* ordered Ge0.375Si0.625 (R3m), -1.6% uniaxial strain parallel to [0001]: Tersoff (force field) lowest zone-center optical phonon frequency (negative if imaginary) 77.08 1/cm
* VTa2B2 (P4/mbm): HISS+SOC volume per atom 11 Å³/atom
* Rb3K3TeS2Se3 (R3), +1.5% uniaxial strain along [1-100]: PBEsol theoretical smallest direct gap 1.003 eV
* Ta2CrFe (Fm-3m), +1% biaxial strain in the (001) plane: LDA volume per atom 14 Å³/atom
* VCu3 (Fm-3m): MACE-MPA-0 (machine-learned potential) B_0 136 GPa
* LaAuPd2 (R3m), same cell size and shape as LaAuCu2: OFR2 density of electronic states g(E) within roughly 0.2 eV on either side of the Fermi level 0.593 states/eV per atom, average electron speed at the Fermi level 3.673 10⁵ m/s
* BaSrZn2SiGe (P3m1): LDA density of electronic states g(E) within roughly 0.2 eV on either side of the Fermi level 0.287 states/eV per atom
* Sc2HfGa (P4/mmm): r²SCAN+SOC theoretical band gap 0.0 eV
* Zr6Ta3Ir2Rh (Cmmm): PBEsol longest Ta bond length in the first coordination shell 3.410 Å
* alpha-rubidium azide: BEEF-vdW volume per atom 20 Å³/atom
* TiCoPtAl (F222): HISS (remark: doubtful: the average over energy may be far from the value at the Fermi level itself, and can even change the other way) density of electronic states g(E) within roughly 0.4 eV on either side of the Fermi level 0.095 states/eV per atom
* TiV2O4 (Imma): HSE06 magnetic moment 0.0 μB/atom
* KRbMgZn2Se4 (Cm): LDA volume per atom 24 Å³/atom
* FrIrF6 (R-3): HSE06 theoretical band gap 1.9 eV
* Li2CdSnSe2Te2 (C2), same cell size and shape as Li2CdGeSe2Te2: PBEsol theoretical band gap 1.1 eV
* Ba4PC (P2/m): LDA density of electronic states g(E) within roughly 0.2 eV on either side of the Fermi level 0.488 states/eV per atom
* φ-AgIn2 (I4/mcm), -1% biaxial strain in the (001) plane: r²SCAN volume per atom 22 Å³/atom; vs experimental value: unstrained AgIn2 (I4/mcm): volume 22.17 Å³/atom (diffraction)
* MgCd3Hg2S6 (P3m1), +0.8% uniaxial strain along [11-20]: BEEF-vdW energy relative to the unstrained structure 0.192 meV atom⁻¹, uniaxial stress σ (positive in tension) 0.347 GPa
* LuGaB2O6 (R-3): r²SCAN hole effective mass m_h* harmonically averaged over directions 1.824 m₀, Voigt–Reuss–Hill shear modulus 86.40 GPa, isotropic Young's modulus in the Voigt–Reuss–Hill (VRH) scheme 224.1 GPa, maximum phonon frequency at Γ (simulation cell) 1232 1/cm, mixing enthalpy with respect to R-3c LuBO3 and R-3c GaBO3 -2.364 meV atom⁻¹, Poisson's ratio ν_H in the Hill approximation 0.297
* Hg2PtCu3 (P-3m1): r²SCAN density of electronic states g(E) within roughly 0.2 eV on either side of the Fermi level 0.308 states/eV per atom
* ScFe (Pm-3m): PBEsol lattice parameter a 3.087 Å, crystal density 5.690 g cm⁻³, mean NN distance 2.673 Å, mean nearest-neighbour (NN) distance of iron for a coordination number of 8 2.673 Å
* FeNbF6 (Fm-3m), -0.5% biaxial strain in the (001) plane: PBEsol crystal density 3.452 g cm⁻³, mean NN distance 1.969 Å, min. Fe–1NN distance 2.012 Å, longest Fe bond length in the first coordination shell 2.036 Å, out-of-plane strain ε_⊥ for the (001) orientation 0.201 %
* TaNb3Se2 (P4mm), -3% biaxial strain in the (001) plane: rVV10 lowest zone-center optical phonon frequency (negative if imaginary) 53.70 1/cm
* Sc2SiSe (P4/mmm): MS2 (remark: doubtful: it includes the strain energy of another functional's geometry) E_f -1.2 eV/atom